Computed values

Calculations on CsEu<sub>2</sub>F<sub>7</sub> (C2/m, monoclinic) with r2SCAN yield a theoretical E<sub>g</sub> of 0.74 eV. Calculations on CsCuS<sub>6</sub> (P-1, triclinic) (at the r2SCAN+rVV10 geometry) with G₀W₀@PBE yield a theoretical E<sub>g</sub> of 2.12 eV. As measured, it has a band gap of 2.2 eV. With HSE06, we obtain for CoTiRuO<sub>6</sub> (P-31c, trigonal) a theoretical E<sub>g</sub> of 1.43 eV. With HSE06, we obtain for Cs<sub>6</sub>InS<sub>4</sub> (P6<sub>3</sub>mc, hexagonal) a theoretical E<sub>g</sub> of 0.67 eV. Calculations on Tl<sub>2</sub>CuCrS<sub>4</sub> (Fddd, orthorhombic) with HSE06 yield a theoretical E<sub>g</sub> of 0.65 eV. With HSE06, we obtain for CoP<sub>2</sub>O<sub>7</sub> (P-1, triclinic) a theoretical E<sub>g</sub> of 2.54 eV. With GW (G₀W₀@HSE06), we obtain for AgAsSe<sub>2</sub> (R-3m, rhombohedral) a theoretical E<sub>g</sub> of 0.40 eV. Experimentally, AgAsSe2 (rocksalt (B1), Fm-3m) has a band gap of 0.9 eV. With GW (G₀W₀@HSE06), we obtain for Bi5CuS8 (C2) a theoretical E<sub>g</sub> of 0.77 eV. Calculations on a randomly substituted solid solution of CdSi<sub>0.35</sub>Sn<sub>0.65</sub>As<sub>2</sub> (I-42d, tetragonal) with HSE06 yield a theoretical E<sub>g</sub> of 0.63 eV. With GW (G₀W₀@r2SCAN), we obtain for YCu<sub>2</sub>ScTe<sub>4</sub> (P2/m, monoclinic) a theoretical E<sub>g</sub> of 0.95 eV. With HSE06, we obtain for Sr<sub>2</sub>ZnPtO<sub>6</sub> (I4/m, tetragonal) a theoretical E<sub>g</sub> of 0.16 eV. With GW (G₀W₀@HSE06), we obtain for Ag2CuPTe4 (I-4) a theoretical E<sub>g</sub> of 0.69 eV. Calculations on Mn3Nb(PO4)6 (R3) with HSE06 yield a theoretical E<sub>g</sub> of 0.20 eV. With GW (G₀W₀@r2SCAN), we obtain for CuC<sub>3</sub>NH<sub>4</sub>I (P-1, triclinic) a theoretical E<sub>g</sub> of 2.68 eV. With HSE06, we obtain for Fr<sub>2</sub>CoCl<sub>5</sub> (I4mm, tetragonal) a theoretical E<sub>g</sub> of 1.71 eV. Calculations on Fe4Te3Se (Cmm2) with HSE06 yield a theoretical E<sub>g</sub> of 1.35 eV. Calculations on pyrochlore AgSbO<sub>3</sub> (with r2SCAN cell and atomic positions) with G₀W₀@r2SCAN, plus r2SCAN's shift by spin-orbit coupling yield a theoretical E<sub>g</sub> of 2.61 eV. In the lab, it shows a band gap of 2.3 eV (powder, spectroscopic ellipsometry). With HSE06, we obtain for AuNb<sub>4</sub>P<sub>2</sub>S<sub>20</sub> (C2/c, monoclinic) a theoretical E<sub>g</sub> of 0.32 eV.